HfZrS2Te2 (Cm) by HSE06+D3(BJ) (remark: doubtful: the gap is so narrow that the bands may be crossed or inverted) -> calculated E_g^dir 0.551 eV
AlN (Fm-3m), -1% biaxial strain in the (111) plane by PET-OMAD-S+D3(BJ) (machine-learned potential) -> mean atomic volume 8.0 Å3/atom; vs expt.: unstrained AlN (P63mc): volume 10.43 Å³/atom (diffraction)
MgNi (P4/mmm) by DFT (r2SCAN) -> mean atomic volume 13.7 Å3/atom
HfTi2Ru (P4/mmm) by DFT (r2SCAN) -> ab-plane electron-phonon resistivity at 300 K 26.43 uOhm cm, ρ_ph(300 K) along c 42.49 uOhm cm, e-ph coupling constant 0.518, mean free path of electrons at 300 K 3.626 nm
In2H2I3Br (Fmm2) by AFQMC -> E_coh 2.274 eV atom⁻¹
BaPbTe2 (R-3m) by B3PW91 -> calculated bandgap energy 2.62 eV
MoRh (P4/mmm) by DFT (r2SCAN) -> bulk resistivity × MFP, basal plane 7.011 10⁻¹⁶ Ω m², ρ_0 × λ (∥ c) 7.889 10⁻¹⁶ Ω m²
Cu3Zr2TiN6 (C2/m) by hybrid DFT (HSE06) -> mean atomic volume 11.0 Å3/atom
SrPtGe2Si (I4mm) by DFT (r2SCAN) -> formation enthalpy -0.66 eV atom⁻¹
Sn7S5SeTe (R3m), at the lattice parameters of Pb7S5SeTe by hybrid DFT (HSE06) -> calculated bandgap energy 0.52 eV
BaPbF4 (P4/mmm) by hybrid DFT (HSE06) -> calculated bandgap energy 5.32 eV
Zr2P2O (C2/m), -3% biaxial strain in the (100) plane by DFT (r2SCAN) -> mean atomic volume 18.2 Å3/atom